Calculated properties

Task: estimate the r2SCAN result for In3PAsSb (Imm2, No. 44).
Answer: atomic volume 29.6 Å³/atom

Q: What does PET-OMAD-S (machine-learned potential) give for chalcopyrite CuGaSe2 (I-42d, No. 122) (at 4 GPa)?
A: The atomic volume is 20.4 Å³/atom.
Experimentally, CuGaSe2 (I-42d) at ambient pressure has a volume of 21.76 Å³/atom (293 K, diffraction).

Q: What does SevenNet-0 (machine-learned potential) give for Mn2FeGe3 (Cmmm, No. 65)?
A: The atomic volume is 15.1 Å³/atom.

Task: estimate the PET-OMAD-S (machine-learned potential) result for ordered In0.25Ga0.5Al0.25As (Pmm2, No. 25).
Answer: atomic volume 24.1 Å³/atom

Task: estimate the r2SCAN result for Na2HgCl2Br2 (C2, No. 5).
Answer: atomic volume 28.6 Å³/atom

Task: estimate the HSE06 result for Ga2Se5 (I4/m).
Answer: atomic volume 25.5 Å³/atom

Q: What does r2SCAN give for YAu2Al2 (I4/mmm)?
A: The atomic volume is 19.6 Å³/atom.

Task: estimate the LDA result for Hf2Ru3Ni (R-3m, No. 166).
Answer: atomic volume 14.8 Å³/atom

Task: estimate the r2SCAN result for Ba3Ti2S7 (I4/mmm).
Answer: atomic volume 24.3 Å³/atom

Q: What does PBEsol give for Y2Pt2Cu (Immm, No. 71)?
A: The atomic volume is 19.6 Å³/atom.

Q: What does rev-vdW-DF2 give for Sr3Ca3GeS8 (R-3m, No. 166)?
A: The atomic volume is 26.0 Å³/atom.

Q: What does LDA give for wurtzite ZnTe (P63mc)?
A: The atomic volume is 27.0 Å³/atom.
As measured, it has a volume of 27.59 Å³/atom (diffraction).